| Compound | Space group | System | Method | Remark | Result | lab value |
|---|---|---|---|---|---|---|
| fluorite-type AuAl2 | - | -2% [110] uniaxial strain | TM | - | atomic volume 17.8 Å³/atom | unstrained AuAl2 (Fm-3m): volume 18.00 Å³/atom (diffraction) |
| LuBiO4 | P21/c | +0.5% uniaxial strain along [001] | PBE0 | - | calculated minimum direct energy gap 3.162 eV | - |
| LiTaOsSn | F-43m, cubic | - | optB88-vdW | without LO-TO splitting | highest-frequency Γ mode without LO–TO splitting 398 1/cm | - |
| V2MoCoIr2Si3 | Amm2, orthorhombic | - | GGA-PBEsol | - | mass density 10.16 g/cm3; average nearest-neighbor distance 2.371 Å; length of lattice vector a 3.692 Å; unit-cell edge length b 10.61 Å; c 6.054 Å; average distance from the V site to its 15 nearest neighbors 2.835 Å | - |
| Bi2Ge2S7 | C2/m, monoclinic | - | MACE-MPA-0 (machine-learned potential) | - | atomic volume 27.5 Å³/atom | - |
| Ag5Al2 | C2/c, monoclinic | - | PET-OMAD-S (machine-learned potential) | - | bulk modulus B0 109 GPa | - |
| Sr3In2Ge4 | C2/m, monoclinic | - | PET-OMAD-S (machine-learned potential) | - | formation energy -0.50 eV/atom | - |
| C6H15N3O7 | P21, monoclinic | at 1.5 GPa | rVV10 | - | atomic volume 8.0 Å³/atom | C6H15N3O7 (P21) at ambient pressure: volume 8.63 Å³/atom (98 K, diffraction) |
| SrBiO3 | P21/c, monoclinic | ε_biax = +1.5% in the (010) plane | PET-OMAD-S (machine-learned potential) | - | atomic volume 15.6 Å³/atom | unstrained SrBiO3 (P21/c): volume 15.38 Å³/atom (diffraction) |
| AsCl3 | P21/c, monoclinic | at 8 GPa | rev-vdW-DF2 | - | mass density 3.674 g/cm3; average nearest-neighbor distance 2.241 Å; average distance from the As site to its 4 nearest neighbors 2.391 Å | - |
| LaNiPtSn2 | P4/nmm | - | r2SCAN+rVV10 | - | electronic density of states near the Fermi level (within about 0.2 eV) 0.530 states/eV per atom | - |
| Pt4CoAl5 | P4/mmm, tetragonal | - | PBEsol+DMFT | - | largest lasting magnetic moment of any d shell in the paramagnetic regime 0.405 μB; largest instantaneous d-electron local moment 1.353 μB; effective mass enhancement 1.323 | - |
| coesite (SiO2) | C2/c, monoclinic | ε_biax = +0.8% in the (010) plane | N12 | - | mh* (harmonic average over directions) 5.160 m_0 | - |
| K2Ti4O9 | C2/m | at 12 GPa | r²SCAN | doubtful | electron effective mass m* 2.45 m_0 | - |
| PtTi | P213, cubic | - | EAM (force field) | - | atomic volume 16.6 Å³/atom | PtTi (Pm-3m): volume 16.26 Å³/atom (diffraction) |
| HgZn6S7 | R3m, rhombohedral | - | PET-OMat-S+D3(BJ) (machine-learned potential) | - | lowest q = 0 optical phonon frequency ν_opt (minus sign if imaginary) 24.64 1/cm | - |
| Pb2Zn3Se3Te2 | R3m, rhombohedral | at 1 GPa | SOGGA | - | electron effective mass m* 0.58 m_0 | - |
| Zr5AlC2 | P-6m2 | - | r²SCAN | - | atomic volume 18.1 Å³/atom | - |
| HgAsP | P3m1, trigonal | - | r²SCAN | doubtful: it relaxed to a cell whose proportions differ from the given one's by over 8% | atomic volume 26.2 Å³/atom | - |
| AgNi2AlTe4 | I-42m, tetragonal | - | MACE-MPA-0 (machine-learned potential) | - | bulk modulus B0 56 GPa | - |
| Sr2In2S5 | Ima2, orthorhombic | - | r²SCAN | - | formation energy -1.49 eV/atom | - |
| HgBi2 | P-3m1, trigonal | - | HSE | doubtful: it relaxed to a cell whose proportions differ from the given one's by over 8% | calculated Eg 0.00 eV | - |
| Sr2PtCoSi2 | P-4m2, tetragonal | - | PBEsol+SOC | - | electronic density of states near the Fermi level (within about 0.2 eV) 0.496 states/eV per atom | - |
| MgMn2NbO6 | P1, triclinic | - | HSE | - | atomic volume 11.0 Å³/atom | - |
| CaPdGaGe | R3m, rhombohedral | - | PET-MAD-S 1.6 (machine-learned potential) | - | lowest q = 0 optical phonon frequency ν_opt (minus sign if imaginary) 103.9 1/cm | - |
| CuAl2O4 | Fd-3m, cubic | +1% [111] uniaxial strain | TM | - | magnetic moment 0.14 Bohr magnetons per atom | - |
| ZrCuAl | Imma | on the lattice of TiCuAl | r²SCAN | doubtful | magnetic moment 0.32 Bohr magnetons per atom | - |
| W2Re2S5Te3 | P3m1, trigonal | ε_biax = -2% in the (0001) plane | rev-vdW-DF2 | - | electronic density of states near the Fermi level (within about 0.4 eV) 0.322 states/eV per atom; energy relative to the unstrained structure 11.46 meV per atom; mean in-plane stress σ∥ (positive = tensile) -4.828 GPa | - |
| KFeAlH6 | P312, trigonal | - | GW (G0W0 from r2SCAN) | - | calculated minimum direct energy gap 2.741 eV | - |
| CrFe2Ni9 | P4/mmm, tetragonal | - | PBEsol+SOC | - | magnetic moment 1.00 Bohr magnetons per atom | - |
| Sn4CSi3 | Amm2, orthorhombic | ε_biax = +0.5% in the (001) plane | GFN1-xTB (tight binding) | - | energy relative to the unstrained structure 0.224 meV per atom; mean in-plane stress σ∥ (positive = tensile) 0.344 GPa | - |
| Rb3KZn2Pb2 | Pm, monoclinic | - | CAM-B3LYP | - | calculated minimum direct energy gap 2.913 eV | - |